DFT results

Task: estimate the PET-MAD-S 1.6 (machine-learned potential) result for M'-YTaO₄ ((100) in-plane biaxial strain of +2%).
Answer: E_strained − E_unstrained 7.795 meV per atom and average of the two in-plane principal stresses (tension taken as positive) 4.956 GPa

Task: estimate the PBE+D3 result for LaLuAl2O6 (space group R32).
Answer: computed E_g (direct) 4.872 eV

Task: estimate the DFT (PBEsol) result for rhombohedral CoNi₃ (space group No. 166).
Answer: lattice parameter along the a axis 2.444 Å, c-axis length 24.05 Å, ρ 9.410 g/cm³, mean distance to the closest neighbouring atom 2.441 Å, min. Co–1NN distance 2.440 Å and longest Co bond length in the first coordination shell 2.444 Å

Q: What does SCAN give for delta-AuSn ((11-20) in-plane biaxial strain of -4.5%)?
A: The electronic density of states near the Fermi level (within about 0.2 eV) is 0.322 states/eV per atom, the E_strained − E_unstrained is 43.65 meV per atom and the average of the two in-plane principal stresses (tension taken as positive) is -6.835 GPa.

Q: What does PBE+D3(BJ) give for trigonal ordered W₀.₅Mo₀.₅SeTe (space group No. 156) ((0001) in-plane biaxial strain of -1.5%)?
A: The atomic volume is 21.2 Å³ per atom.

Q: What does SevenNet-0 (machine-learned potential) give for triclinic ordered NbAs₀.₇₅P₀.₂₅ (space group No. 1) (P1 ordering, 50% unlike pairs)?
A: The G_VRH is 50.62 GPa, the modulus of elasticity (Hill average) is 136.0 GPa, the max. Γ phonon freq. (computed cell) is 330.1 cm⁻¹, the total-energy difference E − E(ordered Cm) is 9.000 meV per atom, the ν_VRH is 0.343 and the polycrystalline longitudinal elastic wave velocity v_l is 5.347 km/s.

Q: What does SevenNet-l3i5 (machine-learned potential) give for tetragonal La₂TiRuO₆ (space group No. 123) (P = 6 GPa)?
A: The atomic volume is 12.2 Å³ per atom.

Task: estimate the DFT (PBEsol) result for hexagonal InGaAlN₃ (space group No. 186) (remark: doubtful).
Answer: mean electronic dielectric constant ε_∞ 6.344 and long-wavelength index of refraction (isotropic average) 2.519

Q: What does DFT-LDA give for tetragonal PbF₂ (space group No. 92)?
A: The atomic volume is 16.3 Å³ per atom.
Measurements on PbF2 (Fm-3m) find a volume of 17.38 Å³/atom (diffraction).

Task: estimate the rigid-ion Morse (force field) result for Ba2TiSnO6 (space group Pmm2) (remark: doubtful).
Answer: atomic volume 13.4 Å³ per atom

Q: What does DFT (PBE) give for orthorhombic DyFe₆Al₆ (space group No. 71)?
A: The lattice parameter along the a axis is 4.986 Å, the b is 8.502 Å and the c-axis length is 8.629 Å.

Q: What does DFT-LDA give for tetragonal ordered Sc₀.₅In₀.₅N (space group No. 123) (under uniaxial strain of +2.4% in the [110] direction)?
A: The wavenumber of the lowest-lying optical phonon at the Brillouin zone centre (negative if imaginary) is 109.2 cm⁻¹.

Q: What does PET-OMAD-S (machine-learned potential) give for InGaTe2 (space group P4/mmm)?
A: The elastic tensor component C44 is 16.88 GPa, the ν_VRH is 0.331, the polycrystalline longitudinal elastic wave velocity v_l is 3.318 km/s, the shear sound speed (polycrystalline) is 1.666 km/s and the Debye temperature derived from elastic moduli is 185.8 K.

Q: What does MACE-MPA-0+D3(BJ) (machine-learned potential) give for rhombohedral GdAlO₃ (space group No. 167) (under uniaxial strain of +2% in the [1-100] direction)?
A: The E_strained − E_unstrained is 3.731 meV per atom and the longitudinal stress in uniaxial tension (+) or compression (−) is 5.725 GPa.

Q: What does PET-OMat-S (machine-learned potential) give for monoclinic CoPt₂PdSi₄ (space group No. 6) (+2% (100) biaxial strain, out-of-plane dimension fixed)?
A: The E_strained − E_unstrained is 12.35 meV per atom and the average of the two in-plane principal stresses (tension taken as positive) is 6.541 GPa.

Q: What does DFT (PBEsol) give for GaAl7N8 (space group Pmm2) (+1% uniaxial strain along [001])?
A: The atomic volume is 10.6 Å³ per atom.

Q: What does r2SCAN meta-GGA give for orthorhombic TiMoSi₂ (space group No. 25)?
A: The atomic volume is 14.5 Å³ per atom.

Q: What does DFT (PBE) give for tetragonal CaZrO₂I₂ (space group No. 99) (remark: doubtful: it includes the strain energy of another functional's geometry)?
A: The formation energy is -2.43 eV per atom.

Task: estimate the PBE+D3 result for cubic perovskite CsPbCl₃.
Answer: formation energy -1.70 eV per atom

Q: What does RPBE give for α-CsPbI3 (space group Pm-3m)?
A: The G_VRH is 5.88 GPa, the modulus of elasticity (Hill average) is 15.19 GPa, the elastic tensor component C11 is 27.28 GPa, the elastic tensor component C12 is 4.68 GPa and the elastic tensor component C44 is 3.67 GPa.

Q: What does DFT (PBE) give for rhombohedral VTaC₂ (space group No. 166)?
A: The atomic volume is 10.2 Å³ per atom.

Q: What does DFT-LDA give for rutile (TiO₂) ((001) in-plane biaxial strain of +1%)?
A: The static dielectric constant ε_0 is 237.3.
Experimentally, unstrained TiO2 (rutile, P42/mnm) has a static permittivity of 100 (298 K).

Q: What does PET-MAD-S 1.6 (machine-learned potential) give for orthorhombic Ni₂Si ((001) in-plane biaxial strain of +1.5%)?
A: The E_strained − E_unstrained is 4.290 meV per atom and the average of the two in-plane principal stresses (tension taken as positive) is 4.210 GPa.

Task: estimate the WC result for WP (space group P-6m2).
Answer: electronic density of states near the Fermi level (within about 0.2 eV) 0.400 states/eV per atom and mean Fermi speed 6.572 10⁵ m/s

Task: estimate the PW91 result for tetragonal BaAg₂O₂ (space group No. 141) ((110) in-plane biaxial strain of +0.5%) (remark: doubtful: the differences between the cells may be largely numerical noise or rounding).
Answer: electron effective mass m* 0.75 m0

Q: What does PET-OMat-S (machine-learned potential) give for a sheet of TiMo3S6Se2 (+3% biaxial strain in its plane)?
A: The E_strained − E_unstrained is 20.29 meV per atom and the mean in-plane stress (σ_xx + σ_yy)/2 (negative in compression) is 3.366 N/m.

Q: What does AM05 give for tetragonal SrRuO₃ (space group No. 140)?
A: The electronic density of states near the Fermi level (within about 0.2 eV) is 0.591 states/eV per atom, the spin polarization near the Fermi level is -20.08 % and the maximum local spin moment is 1.148 Bohr magnetons.
In experiments on SrRuO3 (Pnma), the ordered moment is 1.4 μB (for Ru, neutron powder diffraction).

Task: estimate the PBE+D3 result for cubic K₂AgLuCl₆ (space group No. 225) (P = 2 GPa).
Answer: atomic volume 27.3 Å³ per atom

Task: estimate the revPBE result for monoclinic Li₄CuMnO₄ (space group No. 10).
Answer: net magnetization 0.34 μB/atom

Task: estimate the PBE+D3(BJ) result for TaVO5 (space group P21/m).
Answer: atomic volume 12.2 Å³ per atom
In the lab, TaVO5 (Pnma) shows a volume of 16.19 Å³/atom (diffraction).

Q: What does MACE-MPA-0 (machine-learned potential) give for antiperovskite Fe₃RhN ((001) in-plane biaxial strain of -1%)?
A: The atomic volume is 11.3 Å³ per atom.

Task: estimate the vdW-DF-C09 result for tetragonal AgGaO₂ (space group No. 123).
Answer: electronic density of states near the Fermi level (within about 0.2 eV) 0.261 states/eV per atom and mean Fermi speed 2.127 10⁵ m/s